Simulation summary

1. Sc2Rh5BeB2 (P4/mbm): r²SCAN volume 12.5 Å^3/atom
2. LiMn(CO3)2 (P-1): HSE volume 9.4 Å^3/atom
3. CsTb2Ag3Se5 (Cmcm): r²SCAN+rVV10 volume 26.0 Å^3/atom [expt.: volume = 26.14 Å³/atom (diffraction)]
4. Ba2VO4 (P21/c): r²SCANh volume 17.2 Å^3/atom